Simulation summary

Crystal; Space group; System; observed; Functional; Result
NaLiSc2S4; P3m1; -3% biaxial strain in the (0001) plane; -; HSE; "lattice parameter a 3.598 angstrom; unit-cell parameter c 26.20 angstrom; mass density 2.805 g/cm3; ⟨dNN⟩ 2.596 angstrom; shortest center-to-vertex distance in the Li coordination polyhedron 2.603 angstrom; largest Li–ligand distance in the first coordination shell 2.725 angstrom"
In2AlP3; C2/m; +1.5% biaxial strain in the (001) plane; -; r²SCAN; "lattice parameter a 6.211 angstrom; b-axis lattice constant 4.553 angstrom; unit-cell parameter c 8.599 angstrom; mass density 4.817 g/cm3; ⟨dNN⟩ 2.517 angstrom; shortest center-to-vertex distance in the P coordination polyhedron 2.272 angstrom"
W₂MoS₅Te; P3m1, no. 156; -; -; r2SCAN+D3(BJ); "lattice parameter a 3.226 angstrom; unit-cell parameter c 19.02 angstrom; mass density 7.281 g/cm3; ⟨dNN⟩ 2.443 angstrom"
Li₃In₂; R-3m, no. 166; (0001) biaxial strain, ε = +1%; unstrained Li3In2 (R-3m): a = 4.74, c = 14.7 Å (single crystal, single-crystal X-ray diffraction); r²SCAN; "lattice parameter a 4.776 angstrom; unit-cell parameter c 14.58 angstrom; mass density 4.332 g/cm3; ⟨dNN⟩ 2.850 angstrom; largest Li–ligand distance in the first coordination shell 3.322 angstrom"
Au₂GeSe₃; Cmc2₁, no. 36; -; -; r2SCAN+D3(BJ); "lattice parameter a 11.77 angstrom; b-axis lattice constant 8.233 angstrom; unit-cell parameter c 6.353 angstrom; mass density 7.592 g/cm3; ⟨dNN⟩ 2.390 angstrom; shortest center-to-vertex distance in the Au coordination polyhedron 2.434 angstrom"
HfTi2PdNi3P4; Pm; +1% biaxial strain in the (001) plane; -; r²SCAN; "lattice parameter a 6.214 angstrom; b-axis lattice constant 3.659 angstrom; unit-cell parameter c 6.935 angstrom; mass density 7.168 g/cm3; ⟨dNN⟩ 2.346 angstrom; shortest center-to-vertex distance in the Pd coordination polyhedron 2.390 angstrom"
SrCrF₆; R-3m, no. 166; -; a = 7.109, c = 6.863 Å (diffraction); GGA-PBEsol; "lattice parameter a 7.109 angstrom; unit-cell parameter c 6.799 angstrom; mass density 4.245 g/cm3; ⟨dNN⟩ 1.924 angstrom"
C₂CuN₂Se₂; C2/m, no. 12; -; -; r2SCAN+D3(BJ); "lattice parameter a 12.14 angstrom; b-axis lattice constant 3.538 angstrom; unit-cell parameter c 5.794 angstrom; mass density 3.668 g/cm3; ⟨dNN⟩ 1.537 angstrom; β angle of the conventional unit cell 95.80 degrees"
Y₂Au₃Si; Pmm2, no. 25; -; -; r²SCAN; "lattice parameter a 3.588 angstrom; b-axis lattice constant 4.382 angstrom; unit-cell parameter c 7.993 angstrom; mass density 10.53 g/cm3; ⟨dNN⟩ 2.717 angstrom; shortest center-to-vertex distance in the Au coordination polyhedron 2.473 angstrom"
CoPt₂Ni₅; I4/mmm, no. 139; uniaxial strain ε = -1.5% along [001]; -; GGA-PBEsol; "lattice parameter a 3.717 angstrom; unit-cell parameter c 13.50 angstrom; mass density 13.22 g/cm3; ⟨dNN⟩ 2.464 angstrom; shortest center-to-vertex distance in the Pt coordination polyhedron 2.595 angstrom; largest Pt–ligand distance in the first coordination shell 2.628 angstrom"
Zr₆FeCd₅; Immm, no. 71; at 2 gigapascals; -; r²SCAN; "lattice parameter a 4.834 angstrom; b-axis lattice constant 7.027 angstrom; unit-cell parameter c 14.31 angstrom; mass density 7.962 g/cm3; ⟨dNN⟩ 2.835 angstrom; shortest center-to-vertex distance in the Zr coordination polyhedron 2.671 angstrom"
In₅GaN₃As₃; P3m1, no. 156; at 20 gigapascals; -; r²SCAN; "lattice parameter a 3.388 angstrom; unit-cell parameter c 17.90 angstrom; mass density 8.496 g/cm3; ⟨dNN⟩ 2.401 angstrom; shortest center-to-vertex distance in the N coordination polyhedron 2.258 angstrom; largest N–ligand distance in the first coordination shell 2.334 angstrom"
InGa₃Al₂N₆; R3, no. 146; (11-20) biaxial strain, ε = -2%; -; r²SCAN; "lattice parameter a 5.515 angstrom; unit-cell parameter c 15.29 angstrom; mass density 5.622 g/cm3; ⟨dNN⟩ 1.911 angstrom; shortest center-to-vertex distance in the In coordination polyhedron 2.104 angstrom; largest In–ligand distance in the first coordination shell 2.123 angstrom"
NiRh₇Pd₂; C2, no. 5; -; -; GGA-PBEsol; "lattice parameter a 4.616 angstrom; b-axis lattice constant 13.36 angstrom; unit-cell parameter c 4.617 angstrom; mass density 12.26 g/cm3; ⟨dNN⟩ 2.617 angstrom; β angle of the conventional unit cell 109.3 degrees"
SrPdCuZn; R3m, no. 160; -; -; r²SCAN; "lattice parameter a 4.329 angstrom; unit-cell parameter c 15.85 angstrom; mass density 6.256 g/cm3; ⟨dNN⟩ 2.653 angstrom"
Hg₃MgS₄; Amm2, no. 38; -; -; HSE; "lattice parameter a 4.160 angstrom; b-axis lattice constant 8.287 angstrom; unit-cell parameter c 11.69 angstrom; mass density 6.216 g/cm3; ⟨dNN⟩ 2.513 angstrom; shortest center-to-vertex distance in the Hg coordination polyhedron 2.549 angstrom"
Nb₅Ni₂; I4/mmm, no. 139; at 16 gigapascals; -; r²SCAN; "lattice parameter a 3.146 angstrom; unit-cell parameter c 20.92 angstrom; mass density 9.333 g/cm3; ⟨dNN⟩ 2.635 angstrom; shortest center-to-vertex distance in the Ni coordination polyhedron 2.545 angstrom; largest Ni–ligand distance in the first coordination shell 2.567 angstrom"
LiSn2Cl5; P1; -; -; GGA-PBEsol; "lattice parameter a 5.539 angstrom; b-axis lattice constant 6.504 angstrom; unit-cell parameter c 6.786 angstrom; mass density 3.276 g/cm3; ⟨dNN⟩ 2.548 angstrom; shortest center-to-vertex distance in the Cl coordination polyhedron 2.466 angstrom"
InAl₇As₇P; Cm, no. 8; at 2 gigapascals; -; r²SCAN; "lattice parameter a 13.27 angstrom; b-axis lattice constant 3.996 angstrom; unit-cell parameter c 13.85 angstrom; mass density 3.946 g/cm3; ⟨dNN⟩ 2.425 angstrom; shortest center-to-vertex distance in the Al coordination polyhedron 2.366 angstrom"
U₂Cr₃Si; P6₃/mmc, no. 194; -; a = 5.125, c = 8.265 Å (MgZn2 type); r²SCAN; "lattice parameter a 5.079 angstrom; unit-cell parameter c 8.053 angstrom; mass density 12.19 g/cm3; ⟨dNN⟩ 2.517 angstrom"
Ni₃S₄; Fd-3m, no. 227; at 4 gigapascals; "Ni3S4 (Fd-3m) at ambient pressure: density = 4.7458 g/cm³ (300 K); Ni3S4 (cubic, Fd-3m) at ambient pressure: a = 9.46 Å"; r²SCAN; "lattice parameter a 9.295 angstrom; mass density 5.034 g/cm3; ⟨dNN⟩ 2.173 angstrom; shortest center-to-vertex distance in the S coordination polyhedron 2.141 angstrom; largest S–ligand distance in the first coordination shell 2.252 angstrom; ΔV/V0 -2.895 %"
Sc₅Bi₄Se; I4/mmm, no. 139; -; -; r²SCAN; "lattice parameter a 4.190 angstrom; unit-cell parameter c 29.51 angstrom; mass density 7.306 g/cm3; ⟨dNN⟩ 2.885 angstrom"
Si₅Ge₆C; P3m1, no. 156; -; -; r²SCAN; "lattice parameter a 3.829 angstrom; unit-cell parameter c 18.78 angstrom; mass density 4.096 g/cm3; ⟨dNN⟩ 2.295 angstrom; shortest center-to-vertex distance in the C coordination polyhedron 2.005 angstrom; largest C–ligand distance in the first coordination shell 2.005 angstrom"
Pt₇Ni₅; Pmm2, no. 25; (010) biaxial strain, ε = -1%; -; GGA-PBEsol; "lattice parameter a 2.668 angstrom; b-axis lattice constant 8.088 angstrom; unit-cell parameter c 7.326 angstrom; mass density 17.43 g/cm3; ⟨dNN⟩ 2.556 angstrom; shortest center-to-vertex distance in the Ni coordination polyhedron 2.524 angstrom"